{"formula": "NaInHf2Se6", "sg": "Amm2", "case": "at 4 GPa", "xc": "GGA-PBEsol", "density [g/cc]": 6.748, "average nearest-neighbor distance ⟨d_NN⟩ [angstrom]": 2.602, "average Na-site bond length (5 nearest neighbors) [angstrom]": 2.951}
{"formula": "Zr2GeSi3", "sg": "C2", "xc": "GGA-PBEsol", "density [g/cc]": 5.671, "average nearest-neighbor distance ⟨d_NN⟩ [angstrom]": 2.662, "lattice parameter a [angstrom]": 5.107, "unit cell dimension b [angstrom]": 8.671, "cell parameter along the c axis [angstrom]": 5.163, "β (conventional cell) [degrees]": 119.6}
{"formula": "TaSiCSn", "sg": "P3m1", "xc": "rev-vdW-DF2", "density [g/cc]": 8.509, "average nearest-neighbor distance ⟨d_NN⟩ [angstrom]": 2.271, "lattice parameter a [angstrom]": 3.144, "cell parameter along the c axis [angstrom]": 23.23, "mean first-shell distance ⟨R⟩ for the Ta site [angstrom]": 3.007}
{"formula": "GaB2AsSb2", "sg": "P3m1", "xc": "GGA-PBE", "density [g/cc]": 5.601, "average nearest-neighbor distance ⟨d_NN⟩ [angstrom]": 2.269, "lattice parameter a [angstrom]": 3.810, "cell parameter along the c axis [angstrom]": 9.667, "average B-site bond length (4 nearest neighbors) [angstrom]": 2.275}
{"formula": "Ge2OF5", "sg": "C2/m", "xc": "GGA-PBEsol", "density [g/cc]": 4.634, "average nearest-neighbor distance ⟨d_NN⟩ [angstrom]": 1.841, "lattice parameter a [angstrom]": 8.544, "unit cell dimension b [angstrom]": 6.230, "cell parameter along the c axis [angstrom]": 7.715, "β (conventional cell) [degrees]": 116.6}
{"formula": "Pb3Mg3S2Se4", "sg": "P4mm", "xc": "r²SCAN", "density [g/cc]": 6.016, "average nearest-neighbor distance ⟨d_NN⟩ [angstrom]": 2.708, "lattice parameter a [angstrom]": 4.149, "cell parameter along the c axis [angstrom]": 17.23, "average Mg-site bond length (6 nearest neighbors) [angstrom]": 2.846}
{"formula": "GaTe", "sg": "F-43m", "xc": "rev-vdW-DF2", "density [g/cc]": 4.610, "average nearest-neighbor distance ⟨d_NN⟩ [angstrom]": 2.847, "lattice parameter a [angstrom]": 6.576, "minimum distance from Ga to any other atom [angstrom]": 2.847, "expt.": "GaTe (monoclinic, C2/m): density 5.44 g/cm³"}
{"formula": "Ge3Sn", "sg": "P-4m2", "xc": "GGA-PBE", "density [g/cc]": 5.198, "average nearest-neighbor distance ⟨d_NN⟩ [angstrom]": 2.566, "lattice parameter a [angstrom]": 4.230, "cell parameter along the c axis [angstrom]": 6.009, "average Sn-site bond length (4 nearest neighbors) [angstrom]": 2.654}
{"formula": "Co3NiTi4", "sg": "Im-3m", "xc": "GGA-PBE", "density [g/cc]": 6.634, "average nearest-neighbor distance ⟨d_NN⟩ [angstrom]": 2.589, "lattice parameter a [angstrom]": 5.979, "average Ti-site bond length (8 nearest neighbors) [angstrom]": 2.589}
{"formula": "rock-salt PbTe", "sg": "Fm-3m", "xc": "GGA-PBEsol", "density [g/cc]": 8.310, "average nearest-neighbor distance ⟨d_NN⟩ [angstrom]": 3.222, "lattice parameter a [angstrom]": 6.444, "average Te-site bond length (6 nearest neighbors) [angstrom]": 3.222, "expt.": "density 8.16 g/cm³ (given as specific gravity), a = 6.429 Å (rock salt, 1.2 K, neutron powder diffraction)"}
{"formula": "AuHgPbSb2", "sg": "Cm", "xc": "GGA-PBEsol", "density [g/cc]": 10.40, "average nearest-neighbor distance ⟨d_NN⟩ [angstrom]": 2.782, "lattice parameter a [angstrom]": 12.87, "unit cell dimension b [angstrom]": 3.972, "cell parameter along the c axis [angstrom]": 12.19, "β (conventional cell) [degrees]": 119.6}
{"formula": "Sn2SeTe", "sg": "P4/mmm", "xc": "GGA-PBEsol", "density [g/cc]": 6.391, "average nearest-neighbor distance ⟨d_NN⟩ [angstrom]": 3.066, "lattice parameter a [angstrom]": 4.336, "cell parameter along the c axis [angstrom]": 6.135, "average Sn-site bond length (6 nearest neighbors) [angstrom]": 3.067}